According to r2SCAN+D3(BJ), KLu$_{2}$NbO$_{6}$ in C2/m, no. 12 has a computed band gap of 3.8 eV.

According to HSE, Ag$_{3}$C$_{3}$N$_{3}$S$_{2}$Te in Cm, no. 8 has a computed band gap of 3.2 eV.

According to HSE12, GeSc$_{3}$Se$_{2}$ in Immm, no. 71 (-1.5% uniaxial strain along [100]) has a computed band gap of 0.0 eV.

According to r2SCAN50, NaBiSe2 in R-3m has a computed band gap of 3.7 eV.

At the r2SCAN+rVV10 level, Mo$_{3}$S$_{5}$Te in P31m, no. 157 shows a computed band gap of 0.6 eV.

According to WC, hexagonal lanthanum oxide (+3.6% shear strain between [0001] and [11-20]) has a computed band gap of 3.7 eV. When unstrained La2O3 (P-3m1) is measured, the band gap is 5.4 eV (single crystal, optical absorption edge).

At the r2SCAN+rVV10 level, RaPbSO6 in P312 shows a computed band gap of 1.8 eV.

At the HSE level, AgCsH$_{2}$I$_{4}$ in I422, no. 97 shows a computed band gap of 1.9 eV.

At the r2SCAN+D3(BJ) level, PdS$_{4}$Si in P$\bar{1}$, no. 2 shows a computed band gap of 0.7 eV.

At the LDA level, AlGaSSe$_{2}$ in Cc, no. 9 (-4.5% biaxial strain in the (001) plane) shows a computed band gap of 1.7 eV.

According to r²SCAN, InGa2As2P in Cm has a computed band gap of 0.4 eV.

According to HSE, OZnZr$_{3}$ in Pm$\bar{3}$m, no. 221 has a computed band gap of 0.0 eV.

At the HSE level, ordered Ba$_{0.5}$Sr$_{0.5}$ in Pmmn, no. 59 shows a computed band gap of 0.0 eV.

According to PBEsol0, Na4AgCl5 in R-3m has a computed band gap of 5.2 eV.

At the DD-PBE0 level, BrCaHO in P6$_{3}$mc, no. 186 (on the lattice of SrHOBr) shows a computed band gap of 6.8 eV.

At the HISS+SOC level, ordered RhBiSe$_{0.75}$S$_{0.25}$ in R3, no. 146 (+1.6% uniaxial strain along [11-20]) shows a computed band gap of 0.7 eV.

At the HISS+SOC level, CaIrLa in I4mm, no. 107 (on the lattice of CaLaNi) shows a computed band gap of 0.0 eV.

According to HSE, Ga$_{2}$In$_{2}$LaY in P$\bar{3}$m1, no. 164 has a computed band gap of 0.0 eV.

At the HSE level, Zn6S3TeSe2 in C2 shows a computed band gap of 2.5 eV.

According to B3PW91, yttrium oxytelluride (Y$_{2}$O$_{2}$Te) in I4/mmm, no. 139 (-1.6% biaxial strain in the (110) plane) has a computed band gap of 2.2 eV.

According to LDA, AsBrTe in P6$_{3}$mc, no. 186 has a computed band gap of 0.8 eV.

At the r2SCANh level, AsNaTe$_{2}$ in R$\bar{3}$m, no. 166 shows a computed band gap of 1.4 eV.

According to DD-RSH-CAM, CdI$_{6}$Pb$_{2}$ in P$\bar{3}$1m, no. 162 (-1.5% biaxial strain in the (0001) plane) has a computed band gap of 3.6 eV.

At the HSE level, Ag$_{5}$F$_{8}$Sc in C2/m, no. 12 shows a computed band gap of 2.6 eV.

At the HSE level, ordered Al$_{0.8}$Ga$_{0.2}$N in Immm, no. 71 shows a computed band gap of 4.5 eV.

According to HSE, MgS2 in R-3m has a computed band gap of 2.1 eV.

According to LAK, Sc2Ru3Ni in R-3m has a computed band gap of 0.0 eV.

According to HSE, GaBP2 in P-4m2 (-0.5% uniaxial strain along [001]) has a computed band gap of 1.3 eV.

According to PBE0, pyrite-type N$_{2}$Si (+2.4% biaxial strain in the (001) plane) has a computed band gap of 7.2 eV.

At the GW (G₀W₀@r2SCAN) level, strontium stannate (SrSnO$_{3}$) in C2/m, no. 12 (on the lattice of CaSnO3) shows a computed band gap of 4.4 eV. Measurements on unstrained SrSnO3 (orthorhombic perovskite, Pnma) find a band gap of 4.27 eV (indirect).

At the LDA level, PbSn4Te5 in R-3m shows a computed band gap of 0.0 eV.

According to optB88-vdW, V2NSb in P63/mmc (on the lattice of V2NAs) has a computed band gap of 0.0 eV.